Simulation summary

r²SCAN-L run on covellite CuS (space group P6_3/mmc) (remark: without LO-TO splitting) finished: highest optical phonon frequency at Γ = 424 cm^-1; vs lab value: CuS (P63/mmc): highest zone-centre phonon 475 cm⁻¹ (film, Raman spectroscopy)
revPBE+D3 run on double perovskite La2MgTiO6 (remark: of the electrons alone, at long wavelengths) finished: refractive index (RI) = 2.28, double refraction = 0.0342
HSE06 run on alpha-Sn (space group Fd-3m) finished: lattice constant a = 6.556 Å; vs lab value: a = 6.49 Å (293 K, semiconducting tin)
r²SCANh run on LiLuF4 (space group I4_1/a) finished: computed E_gap = 9.52 eV; vs lab value: band gap 11.0 eV (scheelite)
RPBE run on Ba2In2Se5 (space group Pbca) finished: computed E_gap = 1.47 eV
HSE06+D3 run on α-As2Te3 finished: ΔEf = -0.01 eV atom⁻¹; vs lab value: formation enthalpy -9 kcal/mol (298 K)
LAK run on rutile FeF2 finished: lattice constant a = 4.667 Å, lattice constant c = 3.376 Å; vs lab value: a = 4.697, c = 3.309 Å (rutile)
RPBE run on defect stannite HgIn2Te4 finished: ε_inf = 10.5; vs lab value: electronic permittivity 8.57 (defect stannite, single crystal, in the basal plane, 300 K, infrared reflectivity)
r2SCAN run on inverse spinel MgIn2S4 (space group Imma) finished: ΔEf = -1.04 eV atom⁻¹
HSE06 run on perovskite BaZrS3 (remark: of the electrons alone, at long wavelengths) finished: refractive index (RI) = 2.75, double refraction = 0.0218
r²SCAN with independent particles and r²SCAN's gap run on zinc-blende ZnSe (space group F-43m), at the r2SCAN geometry finished: ε_inf = 6.55; vs lab value: electronic permittivity 5.9 (cubic)
r²SCAN+U run on h-LuMnO3 (space group P6_3cm) finished: ΔEf = -3.04 eV atom⁻¹
r²SCAN with independent particles and HSE06's gap, at 589 nm run on CuN3 (space group I41/a), on the r2SCAN structure finished: refractive index (RI) = 2.56, double refraction = 1.24
HSE06, corrected for spin-orbit coupling run on 2H-SnS2 (space group P-3m1) finished: computed E_gap = 2.50 eV; vs lab value: band gap 2.1 eV (berndtite)
revPBE+D3 run on rock-salt RbCl (space group Fm-3m) finished: lattice constant a = 6.666 Å; vs lab value: a = 6.53 Å (NaCl type)
PBE0 run on tetradymite-type Sb2Te2Se (space group R-3m) finished: computed Eg^dir = 1.10 eV; vs lab value: band gap 0.34 eV (296 K, optical transmission)
BLYP run on rock-salt PbTe (space group Fm-3m) finished: longitudinal sound speed = 2.88 km/s, transverse acoustic velocity = 1.70 km/s, characteristic Debye temperature Θ = 163 K; vs lab value: longitudinal speed of sound 2910 m/s (rock-salt, ultrasonic), transverse speed of sound 1610 m/s (300 K, ultrasonic pulse-echo), Debye temperature 128 K
r²SCANh run on BaGa2Ge2O8 (space group P21/c) finished: volume = 15.7 Å3/atom; vs lab value: volume 15.61 Å³/atom (diffraction)
rev-vdW-DF2 run on L10 FePt (space group P4/mmm) finished: lattice constant a = 2.738 Å, lattice constant c = 3.652 Å; vs lab value: a = 2.722, c = 3.7 Å
optB86b-vdW run on monoclinic La2Ti2O7 finished: ΔEf = -3.56 eV atom⁻¹
SCAN run on stibnite Sb2S3 (space group Pnma) finished: ΔEf = -0.25 eV atom⁻¹; vs lab value: formation enthalpy -36 kcal/mol (298 K)
revTPSS run on sillenite Bi12GeO20 finished: volume = 15.8 Å3/atom; vs lab value: volume 15.82 Å³/atom (diffraction)
revPBE+D3 run on CeRhIn5 (space group P4/mmm) finished: incompressibility = 79 GPa; vs lab value: bulk modulus 78.4 GPa (tetragonal HoCoGa5 type, powder, 295 K, high-pressure x-ray diffraction)
PBE+D3 run on matlockite-type BiOCl finished: volume = 18.7 Å3/atom; vs lab value: volume 18.52 Å³/atom (diffraction)
BLYP run on GdRh2Si2 (space group I4/mmm) finished: volume = 17.5 Å3/atom
vdW-DF2 run on chalcopyrite CuAlSe2 finished: volume = 24.1 Å3/atom; vs lab value: volume 21.54 Å³/atom (diffraction)
rev-vdW-DF2 run on cotunnite-type BaH2 finished: lattice constant a = 6.742 Å, b-axis length = 4.119 Å, lattice constant c = 7.817 Å; vs lab value: a = 6.792, b = 4.168, c = 7.858 Å (diffraction, on the paper's own axes)
BLYP run on TlCl (space group Pm-3m) (remark: negative for an imaginary frequency, so the structure is unstable in this method) finished: frequency of the q = 0 transverse optical mode = -37.8 cm^-1; vs lab value: zone-centre TO phonon 63 cm⁻¹ (infrared reflectivity oscillator fit)
optB86b-vdW run on L12 Ni3Al finished: ΔEf = -0.44 eV atom⁻¹; vs lab value: formation enthalpy -153 kJ/mol (298 K, Knudsen effusion mass spectrometry)
vdW-DF-cx run on hetaerolite (ZnMn2O4) finished: ΔEf = -1.71 eV atom⁻¹; vs lab value: formation enthalpy -1337 kJ/mol, or -1.9796 eV/atom (hetaerolite, 298.15 K)
PBEsol run on δ-Er2S3 (space group P21/m) (remark: 4f levels left out) finished: computed E_gap = 1.24 eV; vs lab value: band gap 2.58 eV (monoclinic, single crystal)
HSEsol run on HgSO4 (space group Pmn2_1) finished: computed Eg^dir = 3.86 eV